DFT results

At the rSCAN level, a neutral Fe-on-In antisite in InFeO3 (No. 194) (30-atom host supercell) shows a density of states N(E) averaged over approximately EF ± 0.4 eV of 0.292 states/eV per atom, a degree of spin polarisation around EF of 2.28 %, a total magnetic moment per cell of 33.25 μB and a maximum local spin moment of 4.079 μB.
According to RPBE+D3(BJ), the (110) surface of CsCl-type CsI (Pm-3m) (15.9 Å film) (remark: doubtful: it includes the strain energy of another functional's geometry) has a surface energy of 0.5 J m-2.
According to PBEsol, Ni3Sn (No. 194) has a volume of 12 Å³/atom. Experiment gives it a volume of 12.89 Å³/atom (diffraction).
According to PBE, InGaScAlO6 (No. 8) (remark: doubtful: it includes the strain energy of another functional's geometry) has an enthalpy of mixing ΔH_mix from the Cm end members InGaAl2O6 and InGaSc2O6 of -41.48 meV/atom.